Simulation summary

| Formula | Symmetry | Functional | Remark | Result | experiment |
|---|---|---|---|---|---|
| orthorhombic tetraindium tritelluride | Pnnm | HSE06 | - | volume per atom 32.6 A^3/atom | volume 31.62 Å³/atom (diffraction) |
| double perovskite barium magnesium tungstate | - | PBE+D3 | - | volume per atom 13.3 A^3/atom | volume 13.35 Å³/atom (diffraction) |
| hexagonal beryllium | P6_3/mmc | LDA | - | isotropic modulus of rigidity 168 GPa; isotropic modulus of elasticity E 353 GPa; Poisson's ratio of a randomly oriented polycrystal 0.0531; c11 334 GPa; c12 31.3 GPa; c13 12.3 GPa | shear modulus 140 GPa (293 K), Young's modulus 310 GPa (wire), Poisson's ratio 0.05 (isotropic), C11 292 GPa (single crystal), C12 26.7 GPa (hcp, single crystal, 298 K), C13 14 GPa (hcp, single crystal) |
| spinel CuV2S4 | - | MS2 | - | length of lattice vector a 9.878 Å | a = 9.808 Å (spinel) |
| cotunnite-type barium iodide | - | SCAN | - | volume per atom 42.8 A^3/atom | volume 42.18 Å³/atom (diffraction) |
| hexagonal Fe2BP3O12 | P6_3/m | revPBE | - | Fe spin moment 3.79 μ_B | - |
| orthorhombic lead hafnate | Pbam | r²SCAN, Reuss's bound at 300 K | - | bulk modulus 128 GPa | bulk modulus 142 GPa (orthorhombic perovskite) |
| antifluorite lithia | - | SCAN | - | volume per atom 7.9 A^3/atom | volume 8.18 Å³/atom (diffraction) |
| B2 thallium(I) bromide | - | optB86b-vdW | - | volume per atom 31.1 A^3/atom | volume 31.52 Å³/atom (diffraction) |
| B4C | Cm | HSE06+D3 | - | isotropic modulus of rigidity 217 GPa; isotropic modulus of elasticity E 508 GPa; Poisson's ratio of a randomly oriented polycrystal 0.171 | B4C (R-3m): shear modulus 183 GPa (ceramic, sintered and HIPed, porosity below 0.5%, 22.5 mass% C (slight carbon excess)), Young's modulus 441 GPa (ceramic, hot pressed); B4C (phase not stated): Poisson's ratio 0.17 (ceramic, hot-pressed, minor free carbon phase, pulse-echo ultrasound) |
| brucite Mg(OH)2 | P-3m1 | r²SCAN+D3 | - | ε_s 7.4 | static permittivity 8.9 (brucite) |
| orthorhombic cadmium antimonide | Pbca | vdW-DF3-opt2 | - | c33 68.3 GPa; c44 12.0 GPa; c66 19.3 GPa | - |
| orthorhombic calcium tantalum oxynitride | Pmc2_1 | MS2 | - | calculated lowest direct bandgap 1.85 eV | CaTaO2N (perovskite, Pnma): band gap 2.4 eV |
| ferberite (iron(II) tungstate) | - | B3LYP | - | volume per atom 11.6 A^3/atom | volume 11.31 Å³/atom (diffraction) |
| hexagonal Mn3Sn | P6_3/mmc | HSE06+D3 | D3 may have made this false | volume per atom 17.4 A^3/atom | volume 15.77 Å³/atom (diffraction) |
| L21 Rh2CuSn | - | r²SCAN+D3 | - | length of lattice vector a 6.122 Å | a = 6.146 Å (Heusler) |
| cubic rubidium hexaiodotellurate | - | rev-vdW-DF2 | - | length of lattice vector a 11.587 Å | - |
| Ca2CuO3 | Immm | r²SCAN+rVV10 | - | length of lattice vector a 3.228 Å; unit cell dimension b 3.764 Å; unit-cell parameter c 12.114 Å | a = 3.259, b = 3.779, c = 12.239 Å (diffraction, on the paper's own axes) |
| beta-iron(II) sulfate | - | BLYP | - | formation energy per atom -1.18 eV per atom | FeSO4 (phase not stated): formation enthalpy -928.4 kJ/mol, or -1.604 eV/atom (298 K) |
| orthorhombic caesium sulfate | - | PBE | the highest polar mode's | ω_TO(Γ) 1075 cm⁻¹ | - |
| Pd2HfGa | Fm-3m | r²SCANh | - | net spin moment 0.00 μB/atom | - |
| ScNi2 | Fd-3m | rVV10 | - | formation energy per atom -0.53 eV per atom | formation enthalpy -129 kJ/mol (give or take 0.024, by direct synthesis calorimetry) |
| Ti5Si3 | P63/mcm | BLYP | - | bulk modulus 124 GPa | bulk modulus 140 GPa (single crystal, Hill average of elastic constants measured by resonance) |
| monoclinic Tl2Hg3Te4 | C2/c | r²SCAN+rVV10, corrected for spin-orbit coupling | - | formation energy per atom -0.22 eV per atom | - |
| KPb2Cl5 | P21/c | HSE06 | it relaxed far from the starting structure | calculated band-gap energy 4.64 eV | band gap 4.79 eV (monoclinic) |
| smithsonite (zinc carbonate) | R-3c | HSEsol | - | isotropic modulus of rigidity 61.0 GPa; isotropic modulus of elasticity E 160 GPa; Poisson's ratio of a randomly oriented polycrystal 0.311; c11 281 GPa; c12 124 GPa; c13 87.3 GPa | - |
| LiF | Fm-3m | optB86b-vdW | without LO-TO splitting | highest optical phonon frequency at Γ 306 cm⁻¹ | highest zone-centre phonon 305.2 cm⁻¹ |
| rock-salt magnesium sulphide | - | r2SCAN | - | isotropic modulus of rigidity 58.0 GPa; isotropic modulus of elasticity E 140 GPa; Poisson's ratio of a randomly oriented polycrystal 0.210; c11 153 GPa; c12 44.7 GPa; c13 44.7 GPa | - |
| zinc-blende aluminum arsenide | - | RPBE | - | ε_s 11.5 | static permittivity 10.1 (zincblende, 300 K) |
| tetragonal C12A7 | I-4 | r²SCAN+D3 | without LO-TO splitting | highest optical phonon frequency at Γ 942 cm⁻¹ | - |
| orthorhombic silver(I) tungstate | Pnn2 | revPBE+D3 | - | formation energy per atom -1.12 eV per atom | Ag2WO4 (phase not stated): formation enthalpy -221.2 kcal/mol (298 K) |
| pyrochlore ytterbium titanate | - | r²SCAN+rVV10 | - | Yb spin moment 0.90 μ_B | ordered moment 0.95 μB (for Yb, at 0.06 K, by neutron diffraction, on a powder) |